DFT results

We ran r²SCAN on CsK2TeH (P4/mmm) and found that its length of lattice vector a is 5.518 angstrom, its unit-cell parameter c is 5.727 angstrom, its calculated density is 3.235 g/cm^3, its average nearest-neighbour interatomic distance is 3.009 angstrom and its avg. distance from Cs to its 2 NNs is 2.864 angstrom.
We ran r²SCAN on GeSi2N4 (Fd-3m) and found that its length of lattice vector a is 7.888 angstrom, its calculated density is 5.003 g/cm^3, its average nearest-neighbour interatomic distance is 1.871 angstrom, its min. Si–1NN distance is 1.885 angstrom and its d_max from Si to its first coordination shell is 1.885 angstrom.
When C2H3AgClN (P21/m) (P = 1.5 GPa) is calculated with r2SCAN+D3(BJ), the length of lattice vector a is 3.661 angstrom, the lattice parameter b is 5.959 angstrom, the unit-cell parameter c is 8.989 angstrom, the calculated density is 3.146 g/cm^3, the average nearest-neighbour interatomic distance is 1.384 angstrom and the min. Cl–1NN distance is 2.379 angstrom.
We ran r²SCAN on BaBrI (P4/nmm) and found that its length of lattice vector a is 5.169 angstrom, its unit-cell parameter c is 8.764 angstrom, its calculated density is 4.881 g/cm^3, its average nearest-neighbour interatomic distance is 3.372 angstrom and its avg. distance from Ba to its 9 NNs is 3.558 angstrom. In the lab, BaBrI (Pnma) shows a density of 5.2 g/cm³ (single crystal, Eu-doped).
When HfTa2Pt2S10 (C2/m) (-0.75% biaxial strain in the (100) plane) is calculated with r2SCAN+D3(BJ), the length of lattice vector a is 13.17 angstrom, the lattice parameter b is 3.453 angstrom, the unit-cell parameter c is 13.16 angstrom, the calculated density is 6.955 g/cm^3, the average nearest-neighbour interatomic distance is 2.409 angstrom and the min. Pt–1NN distance is 2.368 angstrom.
When TiFe2Co2Au (Imm2) is calculated with r²SCAN (remark: doubtful), the length of lattice vector a is 4.812 angstrom, the lattice parameter b is 4.823 angstrom, the unit-cell parameter c is 6.753 angstrom, the calculated density is 10.05 g/cm^3, the average nearest-neighbour interatomic distance is 2.520 angstrom and the min. Fe–1NN distance is 2.394 angstrom.
We ran r²SCAN on GaAlB2N4 (Amm2) (+1.6% (001) biaxial strain) and found that its length of lattice vector a is 2.858 angstrom, its lattice parameter b is 5.711 angstrom, its unit-cell parameter c is 8.255 angstrom, its calculated density is 4.298 g/cm^3, its average nearest-neighbour interatomic distance is 1.709 angstrom and its min. Al–1NN distance is 1.852 angstrom.
We ran PBEsol on LaYAgZn (F-43m) and found that its length of lattice vector a is 7.305 angstrom, its calculated density is 6.833 g/cm^3 and its average nearest-neighbour interatomic distance is 3.163 angstrom.
When Ag2Au2SnPbO4 (C2) (+0.5% (001) biaxial strain) is calculated with r²SCAN, the length of lattice vector a is 8.431 angstrom, the lattice parameter b is 9.149 angstrom, the unit-cell parameter c is 6.059 angstrom, the calculated density is 9.508 g/cm^3, the average nearest-neighbour interatomic distance is 2.096 angstrom and the min. O–1NN distance is 2.041 angstrom.
When BaSrAg2Zn2 (P-3m1) is calculated with r²SCAN, the length of lattice vector a is 4.634 angstrom, the unit-cell parameter c is 8.856 angstrom, the calculated density is 5.761 g/cm^3 and the average nearest-neighbour interatomic distance is 2.941 angstrom.
When TiSTe (P-6m2) (P = 4.5 GPa) is calculated with r2SCAN+D3(BJ), the length of lattice vector a is 3.407 angstrom, the unit-cell parameter c is 12.41 angstrom, the calculated density is 5.523 g/cm^3, the average nearest-neighbour interatomic distance is 2.583 angstrom, the min. S–1NN distance is 2.448 angstrom and the d_max from S to its first coordination shell is 2.448 angstrom.
We ran r²SCAN on In4GaAs4Sb (I-4m2) (+1.5% (001) biaxial strain) and found that its length of lattice vector a is 4.386 angstrom, its unit-cell parameter c is 30.11 angstrom, its calculated density is 5.449 g/cm^3, its average nearest-neighbour interatomic distance is 2.638 angstrom, its min. Ga–1NN distance is 2.543 angstrom and its d_max from Ga to its first coordination shell is 2.543 angstrom.
When Ga2SiTe (I-42d) is calculated with r²SCAN, the length of lattice vector a is 5.908 angstrom, the unit-cell parameter c is 11.83 angstrom, the calculated density is 4.749 g/cm^3, the average nearest-neighbour interatomic distance is 2.485 angstrom and the avg. distance from Si to its 4 NNs is 2.400 angstrom.
When ScHfZr2 (P4/mmm) is calculated with PBEsol, the length of lattice vector a is 4.460 angstrom, the unit-cell parameter c is 4.445 angstrom, the calculated density is 7.623 g/cm^3 and the average nearest-neighbour interatomic distance is 3.148 angstrom.
When CdInPSe (R3m) is calculated with r²SCAN, the length of lattice vector a is 4.230 angstrom, the unit-cell parameter c is 21.05 angstrom, the calculated density is 5.151 g/cm^3 and the average nearest-neighbour interatomic distance is 2.573 angstrom.
We ran r²SCAN on FeNi7 (Fm-3m) and found that its length of lattice vector a is 6.992 angstrom, its calculated density is 9.067 g/cm^3 and its average nearest-neighbour interatomic distance is 2.472 angstrom.
We ran r²SCAN on ZnAlSbTe (R3m) and found that its length of lattice vector a is 4.348 angstrom, its unit-cell parameter c is 21.28 angstrom, its calculated density is 4.886 g/cm^3, its average nearest-neighbour interatomic distance is 2.639 angstrom, its min. Sb–1NN distance is 2.615 angstrom and its d_max from Sb to its first coordination shell is 2.655 angstrom.
When GaAl2N3 (P-3m1) (P = 2 GPa) is calculated with r²SCAN, the length of lattice vector a is 2.891 angstrom, the unit-cell parameter c is 7.089 angstrom, the calculated density is 5.361 g/cm^3, the average nearest-neighbour interatomic distance is 2.034 angstrom, the min. N–1NN distance is 2.022 angstrom and the d_max from N to its first coordination shell is 2.083 angstrom.
When Ti2InN (P63/mmc) is calculated with r²SCAN, the length of lattice vector a is 3.070 angstrom, the unit-cell parameter c is 14.01 angstrom, the calculated density is 6.519 g/cm^3, the average nearest-neighbour interatomic distance is 2.314 angstrom and the shortest distance between indium and a neighbouring atom is 2.973 angstrom. Experimentally, Ti2InN (P63/mmc) has a = 3.07, c = 13.97 Å (hexagonal) and a density of 6.54 g/cm³ (theoretical density from lattice parameters).
We ran r²SCAN on IrRhPt10 (C2/m) (+4.5% (001) biaxial strain) and found that its length of lattice vector a is 8.177 angstrom, its lattice parameter b is 8.179 angstrom, its unit-cell parameter c is 5.906 angstrom, its calculated density is 20.12 g/cm^3, its average nearest-neighbour interatomic distance is 2.739 angstrom and its min. Ir–1NN distance is 2.730 angstrom.
We ran r²SCAN on RbKAuAs (P21/m) and found that its length of lattice vector a is 6.233 angstrom, its lattice parameter b is 6.376 angstrom, its unit-cell parameter c is 6.563 angstrom, its calculated density is 5.268 g/cm^3, its average nearest-neighbour interatomic distance is 2.975 angstrom and its lattice parameter β (conventional cell) is 106.6 °.
We ran r²SCAN on WC-type MoP (-2% (11-20) biaxial strain) and found that its length of lattice vector a is 3.202 angstrom, its unit-cell parameter c is 3.116 angstrom, its calculated density is 7.484 g/cm^3, its average nearest-neighbour interatomic distance is 2.420 angstrom, its min. P–1NN distance is 2.420 angstrom and its d_max from P to its first coordination shell is 2.436 angstrom. In the lab, unstrained MoP (WC type, hexagonal, P-6m2) shows a = 3.23, c = 3.207 Å. In the lab, unstrained MoP (hexagonal, P-6m2) shows a density of 7.34 g/cm³ (298 K).
We ran r2SCAN+D3(BJ) on LiSeO3F (C2/m) and found that its length of lattice vector a is 8.935 angstrom, its lattice parameter b is 7.653 angstrom, its calculated density is 3.152 g/cm^3, its average nearest-neighbour interatomic distance is 1.676 angstrom, its lattice parameter β (conventional cell) is 93.21 ° and its avg. distance from Se to its 4 NNs is 1.639 angstrom.
We ran r²SCAN on ordered AlP0.5Sb0.5 (Pmc21) (uniaxial strain ε = +2.4% along [001]) and found that its length of lattice vector a is 4.085 angstrom, its lattice parameter b is 7.083 angstrom, its unit-cell parameter c is 6.916 angstrom, its calculated density is 3.431 g/cm^3, its average nearest-neighbour interatomic distance is 2.461 angstrom and its min. P–1NN distance is 2.391 angstrom.
When Co3Al (Fm-3m) is calculated with r²SCAN, the length of lattice vector a is 5.656 angstrom, the calculated density is 7.479 g/cm^3 and the average nearest-neighbour interatomic distance is 2.449 angstrom.
When PbSi3 (C2/m) is calculated with r²SCAN, the length of lattice vector a is 13.60 angstrom, the lattice parameter b is 4.093 angstrom, the unit-cell parameter c is 7.091 angstrom, the calculated density is 4.971 g/cm^3, the average nearest-neighbour interatomic distance is 2.426 angstrom and the lattice parameter β (conventional cell) is 99.29 °.
We ran r²SCAN on Al8PAs6Sb (R3m) and found that its length of lattice vector a is 4.039 angstrom, its unit-cell parameter c is 79.29 angstrom, its calculated density is 3.638 g/cm^3 and its average nearest-neighbour interatomic distance is 2.455 angstrom.
When Zr3Ti2Ag (P4/mmm) is calculated with r²SCAN, the length of lattice vector a is 3.101 angstrom, the unit-cell parameter c is 12.61 angstrom, the calculated density is 6.538 g/cm^3, the average nearest-neighbour interatomic distance is 3.011 angstrom and the avg. distance from Ag to its 12 NNs is 3.073 angstrom.
When Cr5Al (P4/mmm) is calculated with r²SCAN (remark: doubtful), the length of lattice vector a is 2.981 angstrom, the unit-cell parameter c is 8.916 angstrom, the calculated density is 6.016 g/cm^3 and the average nearest-neighbour interatomic distance is 2.556 angstrom.
We ran r²SCAN on ReIr5 (Cmmm) (+1.5% (001) biaxial strain) and found that its length of lattice vector a is 3.907 angstrom, its lattice parameter b is 11.69 angstrom, its unit-cell parameter c is 3.814 angstrom, its calculated density is 21.87 g/cm^3, its average nearest-neighbour interatomic distance is 2.690 angstrom and its min. Ir–1NN distance is 2.670 angstrom.
When ordered Ge0.25Si0.75C (P-4m2) (uniaxial strain ε = +3% along [001]) is calculated with r²SCAN, the length of lattice vector a is 3.097 angstrom, the unit-cell parameter c is 9.076 angstrom, the calculated density is 3.908 g/cm^3, the average nearest-neighbour interatomic distance is 1.910 angstrom, the min. Ge–1NN distance is 1.969 angstrom and the d_max from Ge to its first coordination shell is 1.969 angstrom.
We ran r²SCAN on full-Heusler FeCo2Ge and found that its length of lattice vector a is 5.703 angstrom, its calculated density is 8.822 g/cm^3 and its average nearest-neighbour interatomic distance is 2.469 angstrom. Experimentally, FeCo2Ge (Fm-3m) has a = 5.743 Å (powder X-ray diffraction).